Simulation summary

Crystal  Symmetry  System  Functional  Remark  Result  observed
Nb3Cu2  I4/mmm, tetragonal  at p = 4 GPa  HISS  -  volume 15 Å3/atom  -
KNaAsH  P3m1, trigonal  -  HISS  -  conduction-band effective mass 0.26 m_0  -
Nb2PtNi  I4/mmm, tetragonal  -  N12  -  DOS near EF (about ±0.2 eV) 0.785 states/eV per atom; mean Fermi speed 4.795 10⁵ m/s  -
rutile-type OsO2  -  -  r2SCAN  -  ρ(300 K) 19 uOhm cm  resistivity = 30.7 μΩ cm (295 K)
ScInAl2N4  R-3m, rhombohedral  -  SCAN  -  E_form -1.2 eV atom⁻¹  -
Ti2TaAl9  Fmmm, orthorhombic  -  BEEF-vdW  -  calculated band gap 0.0 eV  -
rock-salt MgSe  -  at p = 4.5 GPa  r2SCAN  -  volume 19 Å3/atom  -
Ca3Sc2O6  I4/mmm  -  vdW-DF2  -  hole conductivity effective mass (directional harmonic mean) 1.341 m_0  -
Y6Zn3AlGa2  Immm, orthorhombic  +1.2% uniaxial strain parallel to [001]  PBEsol  without LO-TO splitting  highest optical phonon frequency at Γ 260 cm^-1  -
Ca2AlNO2  Cmc2_1, orthorhombic  -  r2SCAN  -  E_form -2.5 eV atom⁻¹  -
Sc2Te2S  R-3m, rhombohedral  -  HSE06+D3(BJ)  without LO-TO splitting  highest optical phonon frequency at Γ 301 cm^-1  -
ordered InP0.875As0.125  P3m1, trigonal  -  r2SCAN  -  E_form -0.4 eV atom⁻¹  -